According to r2SCAN, a FeGe3Ni2(121) slab (space group Pnma, no. 62) has a surface energy per unit area of 1.53 J/m2.

According to r2SCAN, an AlBaNaO6W(21-30) slab (space group P63mc, no. 186) has a surface energy per unit area of 0.83 J/m2.

According to r2SCAN+rVV10, Ca2S4Sn (space group I-42d, no. 122) has a cell volume per atom of 26.6 Å³ per atom.

According to PBEsol+DMFT at 600 K with a fixed double counting, Co7Cr5Ga4 (space group P-43m, no. 215) (double counting: fixed, kelvin: 600) has a minimum of the magnetic-ion character at the VBM and at the CBM (DMFT, 0 if gapless or if the gap is set by a wide band) of 0.00 %.

In the lab, Al3B6Co20 (Fm-3m) shows an ordered moment of 0.6 μB (for Co, thermomagnetic measurement) and a saturation moment per atom of 0.41 μB (Cr23C6 type). According to r2SCAN, Cr23C6-type Al3B6Co20 has a maximum local moment m_max of 1.51 μB, a net magnetization of 0.96 T, an unsigned degree of spin polarisation at E_F of 41 % and a magnetic energy difference ΔE = E_other − E_FM (lowest-energy other order) of 56 meV per magnetic atom.

According to PBEsol, GaGeLi2 (space group P-3m1, no. 164) has a cell volume per atom of 16.3 Å³ per atom.

According to r2SCAN+rVV10, IrS3Sc (space group P-1, no. 2) has a density of 5.82 g cm⁻³, an energy relative to competing phases of 75 meV atom⁻¹ and a cohesive energy per atom of 5.50 eV per atom.

Measurements on CoF2 (P42/mnm) find an ordered moment of 2.57 μB (for Co, at a low temperature). According to r2SCAN+U+rVV10, CoF2 (space group P-31m) has a maximum local moment m_max of 2.65 μB, a net magnetization of 0.34 T and a magnetic energy difference ΔE = E_other − E_FM (lowest-energy other order) of -18.2 meV per magnetic atom.

According to r2SCAN, ScRhB (space group Cmcm) has a formation energy of -0.69 eV per atom.

According to r2SCAN+rVV10, AgAu5Se3 (space group C2/m, no. 12) has a density of 11.11 g cm⁻³, an energy relative to competing phases of 33 meV atom⁻¹, a cohesive energy per atom of 3.42 eV per atom and a N(E_F) of 0.12 per eV per atom.

According to the RPA on formation and cohesion (on r2SCAN's orbitals), F6InMo (space group R-3, no. 148) (remark: from fcc In) has a formation energy from exact exchange plus RPA correlation (EXX+RPA) of -2.51 eV per atom.

According to r2SCAN, O12Y4Zr3 (space group P-1, no. 2) has a formation energy of -3.84 eV per atom.

According to AFQMC on cohesion (against r2SCAN), BCuS2 (space group I-42d, no. 122) has an AFQMC correction to the cohesive energy of -0.01 eV per atom.

According to r2SCAN+rVV10, Au2CmBr5 (space group I41/amd, no. 141) has a density of 5.70 g cm⁻³, an energy relative to competing phases of 282 meV atom⁻¹, a cohesive energy per atom of 3.20 eV per atom and a N(E_F) of 0.08 per eV per atom.

At the r2SCAN+rVV10 level, MgNiFeSnSe4 (space group Pmmn) shows a maximum local moment m_max of 3.09 μB, a net magnetization of 0.00 T, an unsigned degree of spin polarisation at E_F of 0.00 % and a magnetic energy difference ΔE = E_other − E_FM (lowest-energy other order) of -201 meV per magnetic atom.

At the r2SCAN level, the (20-21) surface of Zr2(CN2)N2 (space group P63/mmc) (remark: may be polar) shows a surface energy per unit area of 1.31 J/m2.

At the r2SCAN level, a CoIn2Rh(211) slab (space group Fm-3m, no. 225) shows a work function of 4.37 eV.

According to r2SCAN, MnN3Nb2 (space group C2/m, no. 12) has a maximum local moment m_max of 3.86 μB, a net magnetization of 0.00 T, an unsigned degree of spin polarisation at E_F of 0.00 % and a magnetic energy difference ΔE = E_other − E_FM (lowest-energy other order) of -99 meV per magnetic atom.

According to r2SCAN, O5RuSr2 (space group C2/c, no. 15) has a maximum local moment m_max of 0.94 μB, a net magnetization of 0.00 T and a magnetic energy difference ΔE = E_other − E_FM (lowest-energy other order) of -18 meV per magnetic atom.

According to HSE06, Ca2MgP2 (space group Cmc21, no. 36) has a calculated lowest direct bandgap of 2.39 eV.

According to r2SCAN+DMFT at 600 K with a fixed double counting, paramagnetic, B6BeFe5Mo6 (space group P21/m, no. 11) (double counting: fixed, bands: r2scan, kelvin: 600) has an energy gap from paramagnetic DMFT of 0.0 eV, a largest long-time local moment (z component, paramagnetic DMFT) of 0.90 μB and a largest instantaneous local magnetic moment along one axis from DMFT of 1.91 μB.

At the r2SCAN level, AlGe5 (space group Cmcm, no. 63) (spin polarisation off) shows a formation energy of 0.01 eV per atom.

At the r2SCAN+U level, FeGa2In2NO7Zn (space group Cm, no. 8) shows a rigidity modulus of 66 GPa and a Young's modulus of 175 GPa.

At the r2SCAN+rVV10 level, As2SnV (space group P-1, no. 2) shows a maximum local moment m_max of 1.73 μB, a net magnetization of 0.00 T, an unsigned degree of spin polarisation at E_F of 0.00 % and a magnetic energy difference ΔE = E_other − E_FM (lowest-energy other order) of -53 meV per magnetic atom.